How well do first-principles methods describe K3Ga2(PO4)3 (Pna21)?

Volume. Calculations give 15.61 Å³/atom with r2SCAN. In the lab it is 15.47 Å³/atom (293 K, diffraction).